DFT results

CNa2SZn2 (P4mm) was studied in LDA, where its average volume per atom equals 15 A^3/atom.

Experimentally, MgO3Si (Pbca) has a volume of 10.41 Å³/atom (diffraction). Within MACE-MPA-0 (machine-learned potential), MgO3Si (R32) is found to have an average volume per atom of 9 A^3/atom.

Within PBE+U, BaO9Ta2V2 (Cmc21) is found to have an average volume per atom of 14 A^3/atom.

AlCGaO (R3m) was studied in r²SCAN, where its average volume per atom equals 12 A^3/atom.

Within SevenNet-0+D3(BJ) (machine-learned potential), Hf2S8TiZr (P2/m) is found to have an average volume per atom of 21 A^3/atom.

Experiment gives unstrained HfO2 (P21/c) a volume of 11.53 Å³/atom (diffraction). Within GGA-PBE, HfO2 (Pca21) (+1% uniaxial strain along [100]) is found to have an average volume per atom of 11 A^3/atom.

Within GFN1-xTB (tight binding), ordered GaP0.875Sb0.125 (Cm) is found to have an average volume per atom of 23 A^3/atom.

S5Sn2Te3W2 (P3m1) ((0001) biaxial strain, ε = +0.5%) was studied in rev-vdW-DF2, where its average volume per atom equals 23 A^3/atom.